First-principles data

## Ta6CrMo5 in Immm, +3% biaxial strain in the (010) plane, other dimensions held
HSE12 results
calculated energy band gap: 0.00 eV

## ordered Hf0.75Zr0.25S2 in R-3m, rhombohedral, +2.4% uniaxial strain along [1-100]
r2SCAN+D3(BJ) results
calculated energy band gap: 1.20 eV

## chlorine in I-43m, cubic
DFT-LDA results
calculated energy band gap: 0.29 eV

## ordered Ge0.375Sn0.375Si0.25 in Cm, monoclinic, +0.5% biaxial strain in the (001) plane
HSE06 hybrid DFT results
calculated energy band gap: 0.69 eV

## In4Ga2N3As3 in P3m1, +2.25% biaxial strain in the (0001) plane
r2SCAN meta-GGA results
calculated energy band gap: 0.00 eV

## Hf2 Te6 Ti1 in C2/m, monoclinic, +2% biaxial strain in the (100) plane
HSE06+D3(BJ) results
calculated energy band gap: 0.00 eV

## TaCoIr in Pmmm
DFT (PBEsol) results
calculated energy band gap: 0.00 eV

## Mg7 Sn1 in Fm-3m, cubic
HSE06 hybrid DFT results
calculated energy band gap: 0.00 eV

## Cu1 Ge1 Mn2 in P4/mmm, tetragonal, spins up-down-up-down
DFT-LDA results
calculated energy band gap: 0.00 eV

## rhombohedral double perovskite Ba2BiTaO6, at 6 GPa
GW (G0W0@PBEsol) results
calculated energy band gap: 3.43 eV
lab value: Ba2BiTaO6 (R-3): band gap = 3.2 eV (film, 40 nm, optical absorption)

## Ge3 Sc2 Se3 Te3 in R3m, rhombohedral, at 4 GPa
HSE06 hybrid DFT results
calculated energy band gap: 0.00 eV

## O6 Sr1 Te1 W1 in P3, trigonal
mTASK results
calculated energy band gap: 4.04 eV

## zinc blende cobalt mononitride
DFT (PBEsol) results
calculated energy band gap: 0.00 eV

## ordered Sn0.5Ge0.1875Si0.3125 in Pm, monoclinic
DFT (PBEsol) results
calculated energy band gap: 0.00 eV

## Mo1 O2 Sn1 in P3m1, trigonal
HSE06 hybrid DFT results
calculated energy band gap: 0.00 eV

## ordered Sc3As2Te0.5S0.5 in C2/m, monoclinic, -1% uniaxial strain along [001]
HSEsol results
calculated energy band gap: 0.00 eV

## Li1 O6 Sc1 Ti2 in R3, rhombohedral
HSE06 hybrid DFT results
calculated energy band gap: 4.97 eV

## As3 S1 Sb1 Te5 in R3m, rhombohedral
r2SCAN+D4 results
remark: doubtful: the gap is so narrow that the bands may be crossed or inverted
calculated energy band gap: 0.14 eV

## ordered Ba0.5Ca0.5TiO3 in Pmm2, orthorhombic
r2SCAN meta-GGA results
calculated energy band gap: 2.60 eV

## W6Mo3Cr3C7N5 in P1, +1% biaxial strain in the (001) plane, other dimensions held
HSE06 hybrid DFT results
calculated energy band gap: 0.00 eV

## ordered SnS1.5Te0.5 in P3m1, trigonal
r2SCAN+D3(BJ) results
calculated energy band gap: 0.00 eV

## ordered Ba0.5Sr0.5ZrAs2O8 in C2/m, monoclinic, +2.4% shear strain between [010] and [001]
mBJ results
calculated energy band gap: 4.90 eV

## C7H9N in Fdd2, orthorhombic, at 2 GPa
DD-r2SCANH results
calculated energy band gap: 6.83 eV

## carbon in R-3m, rhombohedral, -0.5% uniaxial strain along [0001]
HSE12s results
calculated energy band gap: 0.00 eV
lab value: unstrained C (diamond, Fd-3m): band gap = 5.47 eV

## ordered Ga0.2Al0.8Sb in I-4m2, tetragonal
DSH results
calculated energy band gap: 1.60 eV
lab value: Ga0.2Al0.8Sb (alloy, F-43m): band gap = 1.49 eV (300 K, cast ingot, p-type 8.6e17 to 2.8e18 cm-3, optical)

## In4NPAs2 in P-4m2
DFT (PBEsol) results
calculated energy band gap: 0.00 eV

## C8H4N2Se2 in P21/c, monoclinic
evGW0@PBEsol results
calculated energy band gap: 4.98 eV

## C8H10N2O6 in P1, triclinic, at 4.5 GPa
DD-RSH-CAM results
calculated energy band gap: 6.00 eV

## Ru8 Si1 in I4/mmm, tetragonal
optB88-vdW results
calculated energy band gap: 0.00 eV

## Al1 Rh2 W1 in P4/mmm, tetragonal, +2% biaxial strain in the (100) plane
PBEsol+DMFT results
calculated energy band gap: 0.00 eV

## massicot (lead(II) oxide), -1.6% uniaxial strain along [001]
HSE06+D3 results
calculated energy band gap: 3.08 eV
lab value: unstrained PbO (β-PbO massicot, orthorhombic, Pbcm): band gap = 2.7 eV

## MgAl10O16 in R3m, -1.6% uniaxial strain along [1-100]
GW (G0W0@r2SCAN) results
calculated energy band gap: 7.66 eV